DFT results

Calculations on rhombohedral Li3MnAl3O7 [R-3m] with r2SCAN+U yield a bulk elastic modulus of 146 GPa.
Calculations on tetragonal CuHgS4 [P-4] with r2SCAN+rVV10 yield a max. atomic moment of 0.19 Bohr magnetons, a μ_0M_s of 0.00 T and an energetic preference for ferromagnetism over the lowest-lying alternative ordering of -7.6 meV per magnetic atom.
With HSE06, we obtain for hexagonal La2MnCd2P4 [P63/mmc] a computed energy band gap of 0.70 eV.
With r2SCAN, harmonic, we obtain for rhombohedral Sc2Zr2Ta7C9 [R-3m] a lowest optical phonon frequency ω_opt(Γ) in r2SCAN (< 0 if imaginary) of 40 cm⁻¹, a highest Γ-point phonon frequency without LO-TO splitting (r2SCAN) of 713 cm⁻¹, a lowest wavenumber of the cell-doubling phonons calculated with r2SCAN (negative if imaginary) of 23 cm⁻¹, a largest imaginary phonon frequency (r2SCAN, given as negative, 0 if none) of 0 cm⁻¹, an ω_max (r2SCAN) of 713 cm⁻¹ and a first moment of the normalized r2SCAN phonon density of states of 370 cm⁻¹.
Calculations on Rb2HgP [P63/mmc] with HSE06 yield a computed energy band gap of 1.68 eV.
Calculations on tetragonal TlAcS2 [P4/mmm] with HSE06 with spin-orbit coupling yield a computed energy band gap of 0.49 eV.
Calculations on WSiO4 [C2/m] with r2SCAN yield a mean atomic volume of 9.4 Å³/atom.
With r2SCAN, we obtain for hexagonal FeCo3Ni4Si4 [P63/mmc] a mean atomic volume of 10.8 Å³/atom.
With HSE06, we obtain for orthorhombic RbTlI4 [Pnna] a mean atomic volume of 51.1 Å³/atom.
Calculations on the (011) surface of orthorhombic Sc2MnFeRu2 [Ama2] with r2SCAN yield a γ_surf of 1.82 J/m^2.
Calculations on orthorhombic Ba4CoFeN4 [Pnma] with r2SCAN yield a D_calc of 5.42 g cm⁻³, a ΔE vs. competing phases of 46 meV/atom and an atomization energy per atom of 4.31 eV/atom.
With r2SCAN+rVV10, we obtain for triclinic ZrWO5 [P-1] a mean atomic volume of 12.2 Å³/atom.
Calculations on the (210) surface of cubic Sc6Ni8Ir8Si7 [Fm-3m] (NM calculation) with r2SCAN yield a γ_surf of 1.97 J/m^2.
Calculations on trigonal Al2VSi2O8 [P-3] with r2SCAN+U yield a mean atomic volume of 11.8 Å³/atom.
Calculations on hexagonal FeRu [P-6m2] with r2SCAN yield a D_calc of 10.11 g cm⁻³, a ΔE vs. competing phases of 139 meV/atom, an atomization energy per atom of 5.34 eV/atom and a DOS at the Fermi level of 0.74 per eV per atom.
Calculations on monoclinic Fe3IrCd [P2/m] with r2SCAN yield a mean atomic volume of 14.0 Å³/atom.
With r2SCAN, we obtain for rhombohedral MgZn2GaN3 [R3m] a shear modulus μ of 81 GPa and a Young's modulus of elasticity of 205 GPa.
With r2SCAN, we obtain for YSc3O6 [R3] a D_calc of 4.32 g cm⁻³, a ΔE vs. competing phases of 48 meV/atom and an atomization energy per atom of 7.14 eV/atom.
With r2SCAN, we obtain for AuIrO4 [P42/m] (remark: the magnetic order is undecided) a max. atomic moment of 0.28 Bohr magnetons, a μ_0M_s of 0.11 T, an abs((N_↑ − N_↓)/(N_↑ + N_↓)) at EF of 22 % and an energetic preference for ferromagnetism over the lowest-lying alternative ordering of 3 meV per magnetic atom.
With r2SCAN+rVV10, we obtain for monoclinic Cd4AlPTe4 [P21] a D_calc of 5.35 g cm⁻³, a ΔE vs. competing phases of 45 meV/atom and an atomization energy per atom of 2.78 eV/atom.
Calculations on LiHo3S4 [Pm-3m] with r2SCAN yield a ΔHf of -2.23 eV/atom.
With the learned potential PET-MAD, at its own relaxed structure and not DFT's, we obtain for orthorhombic Mg2Au [Pnma] a V0 (MLIP-relaxed structure) of 18.98 Å³/atom, a ML-potential energy of formation for structures optimised with the same potential of -0.521 eV/atom and a ML-potential decomposition energy (negative if stable, all structures relaxed with the same potential) of -19 meV/atom. Experimentally, it has a volume of 19.01 Å³/atom (diffraction).
Calculations on monoclinic yttrium vanadate [P21/c] with r2SCAN yield a D_calc of 4.55 g cm⁻³, a ΔE vs. competing phases of 79 meV/atom and an atomization energy per atom of 6.57 eV/atom. In experiments on YVO4 (I41/amd), the density is 4.22 g/cm³ (298 K).
Calculations on Mn(NH2)2 [I-42d] with HSE06 yield a computed energy band gap of 2.71 eV.
With r2SCAN, we obtain for orthorhombic RaRhCuH6 [Pbcm] a magnetic moment of 0.00 μB per atom.
Calculations on tetragonal CuOsO3 [I4122] with r2SCAN+U yield a ΔHf of -0.82 eV/atom.
With r2SCAN+U, we obtain for triclinic Co2GeO5 [P-1] a computed smallest direct band-gap energy Eg,dir of 2.04 eV.
Calculations on Al3TiO6 [P2/c] with r2SCAN yield a ΔHf of -3.23 eV/atom.
Calculations on TiCoRhIn [F-43m] with r2SCAN yield a ΔHf of -0.52 eV/atom.
With r2SCAN, we obtain for monoclinic Ta2MoN [P21/c] a ΔHf of -0.72 eV/atom.
With r2SCAN, we obtain for tetragonal KNaTiF6 [P4/nmm] a ΔHf of -3.50 eV/atom.
With r2SCAN, we obtain for Ba2MnAlN3 [P-1] a mean atomic volume of 18.2 Å³/atom.